{"compound": "Cs12O3Te2", "space_group": "Pm", "method": "r²SCAN", "volume per atom [Å3/atom]": 53.3}
{"compound": "TiVO4(OH)", "space_group": "Pnma", "system": "(011) facet", "method": "r2SCAN+U+rVV10", "surface formation energy [J m⁻²]": 0.73}
{"compound": "SrLa2ZnO5", "space_group": "I4/mcm", "method": "r²SCAN", "K0 [GPa]": 113}
{"compound": "Ba2SnB6O6S6", "space_group": "R-3", "system": "(01-15) surface", "method": "r²SCAN", "ionization energy (IE) calculated with a semilocal XC functional [eV]": 5.19, "semi-local DFT electron affinity (EA) [eV]": 2.36}
{"compound": "Nb2O5", "space_group": "I-4", "method": "HSE06", "volume per atom [Å3/atom]": 13.6, "measured": "Nb2O5 (C2/c): volume = 11.91 Å³/atom (diffraction)"}
{"compound": "BaLa2In2O7", "space_group": "P42/mnm", "method": "HSE06", "net magnetization [Bohr magnetons per atom]": 0.00}
{"compound": "Ni3Pb2Sn", "space_group": "P-3m1", "method": "r²SCAN", "K0 [GPa]": 49}
{"compound": "Pd2Ag4Sn", "space_group": "Cmmm", "method": "r2SCAN+rVV10", "D_calc [g/cc]": 10.81, "energy relative to competing phases [meV atom⁻¹]": 47, "cohesive energy per atom [eV/atom]": 3.77, "DOS at EF [per eV per atom]": 0.32}